Computed values

DFT (r2SCAN) gives monoclinic HfWO<sub>5</sub> (C2) a calculated widest band gap in the vicinity of the Fermi level of 2.844 eV and a calculated energy gap between occupied and unoccupied states of 2.844 eV.

PBE+D3(BJ) predicts that Na3As-type Li<sub>3</sub>P has a calculated widest band gap in the vicinity of the Fermi level of 0.710 eV and a calculated energy gap between occupied and unoccupied states of 0.710 eV.

WC predicts that Cl substituting for O in NaTlO2 (R-3m) (1 in 14) has a calculated widest band gap in the vicinity of the Fermi level of 0.566 eV and a calculated energy gap between occupied and unoccupied states of 0.000 eV.

DFT (LDA) gives 1T-SnSe2 (P-3m1) a calculated widest band gap in the vicinity of the Fermi level of 0.518 eV and a calculated energy gap between occupied and unoccupied states of 0.518 eV. In experiments on SnSe2 (P-3m1), the band gap is 1.03 eV (n-type).

HSEsol predicts that neutral Bi<sub>Te</sub> (site 2 of 7) in trigonal GeBi<sub>3</sub>SbTe<sub>7</sub> (P3m1) (36-site supercell) has a calculated widest band gap in the vicinity of the Fermi level of 0.574 eV and a calculated energy gap between occupied and unoccupied states of 0.000 eV.

DFT (r2SCAN) predicts that neutral Va<sub>Ti</sub> in ilmenite MgTiO<sub>3</sub> (40-site supercell) has a calculated widest band gap in the vicinity of the Fermi level of 2.459 eV and a calculated energy gap between occupied and unoccupied states of 0.000 eV. Experimentally, undoped MgTiO3 (geikielite, R-3) has a band gap of 3.7 eV.

PBE0 gives a neutral O interstitial in NaMgF3 (Pnma) (40-atom cell) a calculated widest band gap in the vicinity of the Fermi level of 7.234 eV and a calculated energy gap between occupied and unoccupied states of 7.234 eV.

DFT-PBE gives N substituting for O (next to 1 Mg and 3 Zn) in MgZnO2 (Pmn21) (under +1% of biaxial strain in the (001) plane ({100} on the underlying tetragonal axes), 25% N) (remark: doubtful: the moment doesn't fit the electron count, so bands are partly filled on this k-mesh) a calculated widest band gap in the vicinity of the Fermi level of 1.399 eV and a calculated energy gap between occupied and unoccupied states of 0.000 eV. In the lab, MgZnO2 (alloy, P63mc) shows a band gap of 4.5 eV (film).

HSE03 gives neutral Va<sub>S</sub> in a sheet of GeS (32-site supercell) a calculated widest band gap in the vicinity of the Fermi level of 1.390 eV and a calculated energy gap between occupied and unoccupied states of 1.390 eV.

HSE03 gives orthorhombic Ti<sub>2</sub>SiGeO<sub>8</sub> (Immm) a calculated widest band gap in the vicinity of the Fermi level of 2.539 eV and a calculated energy gap between occupied and unoccupied states of 2.539 eV.

DFT-PBEsol predicts that Si<sub>As</sub> in cubic Al<sub>2</sub>AsSb (F-43m) (with 12.5% silicon) has a calculated widest band gap in the vicinity of the Fermi level of 0.452 eV and a calculated energy gap between occupied and unoccupied states of 0.000 eV.

HSEsol predicts that a neutral Te vacancy (next to 3 Ge and 3 Sb) in GeBiSbTe4 (R3m) (28-atom cell) has a calculated widest band gap in the vicinity of the Fermi level of 0.389 eV and a calculated energy gap between occupied and unoccupied states of 0.182 eV. Experiment gives undoped GeBiSbTe4 (trigonal, R-3m) a band gap of 0.2 eV.